Computed values

- NpP2BrO8 (P-1): r2SCAN mean Bader atomic volume of neptunium 15.5 Å³, mean Bader atomic volume of phosphorus 2.9 Å³, mean Bader atomic volume of bromine 33.3 Å³, mean Bader atomic volume of oxygen 16.9 Å³
- HgBaLiF6 (#149): r2SCAN magnitude of m_s(Hg) with SOC 0.30 μ_B, total m_s (with SOC) 0.97 μB per formula unit
- Pt (Fm-3m): r2SCAN bulk modulus B_0 272 GPa; vs experiment: bulk modulus = 277 GPa (equation of state from compression to 100 GPa)
- SnLa2Se4 (#12): r2SCAN+rVV10 average La Bader charge 1.84 e, average Sn Bader charge 0.98 e, average Se Bader charge -1.17 e
- SrZnIrO5 (C2/c): r2SCAN average electron effective mass 1.80 m_e
- BaSr7Mn2Ti6O24 (Amm2): r2SCAN+U modulus of rigidity 118 GPa, Young's modulus of elasticity 291 GPa, Poisson's ratio 0.23, density ρ 5.38 g/cc, bulk modulus B 181 GPa, universal anisotropic index 0.03
- CsH2PO2 (Pnma): r2SCAN per-atom electron population of the occupied Cs(5p) states 6.0, centroid of the occupied Cs 5p PDOS (E_VBM = 0) -5.80 eV, per-atom electron population of the occupied H(1s) states 1.1, centroid of the occupied H 1s PDOS (E_VBM = 0) -3.68 eV, per-atom electron population of the occupied P(3p) states 1.9, centroid of the occupied P 3p PDOS (E_VBM = 0) -4.64 eV
- GaY2Si3 (#44): r2SCAN principal component of the electric field gradient at the gallium site 0.66 ×10²¹ V/m², gallium electric field gradient (EFG) asymmetry parameter 0.91, absolute value of eQV_zz/h at the gallium nucleus 2.73 MHz, highest-frequency Ga NQR line 1.54 MHz